ZrSrN₂ in R-3m was studied in HSE, where its net magnetic moment equals 0.00 μB/atom.
Sc6Mg2H11 in P3m1 was studied in r²SCAN, where its density equals 2.61 g/cm³, its energy above competing phases equals 24 meV/atom, its cohesive energy equals 3.43 eV/atom and its states at Fermi level equals 0.28 per eV per atom.
TaHf₂YN₄ in P6₃/mmc was studied in r²SCAN, where its density equals 11.90 g/cm³, its energy above competing phases equals 103 meV/atom, its cohesive energy equals 7.20 eV/atom and its states at Fermi level equals 0.18 per eV per atom.
TaCsF₆ in Fm-3m was studied in GGA-PBE, where its density equals 2.89 g/cm³, its energy above competing phases equals -117 meV/atom and its cohesive energy equals 5.27 eV/atom.
Pd₃Ba₂O₄Cl₂ in I4/mmm was studied in HSE, where its theoretical least direct gap equals 0.29 eV.
LiRbS in P2₁3 was studied in r²SCAN, where its density equals 2.75 g/cm³, its energy above competing phases equals 49 meV/atom and its cohesive energy equals 3.10 eV/atom.
Within r²SCAN+rVV10, BeSbF₅ in Pna2₁ is found to have a density of 4.10 g/cm³, an energy above competing phases of 25 meV/atom and a cohesive energy of 4.51 eV/atom.
La4Ti3O9S3 in P4/nmm was studied in r²SCANh, where its volume equals 16.0 Å³/atom.
Sc3TlB in Pm-3m (compare: mixture) was studied in DFT-LDA, where its volume in LDA equals 19.20 Å³ per atom and its formation energy in LDA equals -0.403 eV per atom. Measurements on Sc3TlB (Pm-3m) find a volume of 18.47 Å³/atom (diffraction).
Co₇Lu₂ in R-3m was studied in r²SCAN, where its net magnetic moment equals 1.17 μB/atom.
Ru₂DyB₂ in Fddd was studied in GGA-PBE, where its shear modulus equals 54 GPa and its Young's modulus equals 147 GPa.
Within GGA-PBE, ZnIr₄B₃ in Pmmm is found to have a volume of 11.7 Å³/atom. When it is measured, the volume is 11.44 Å³/atom (diffraction).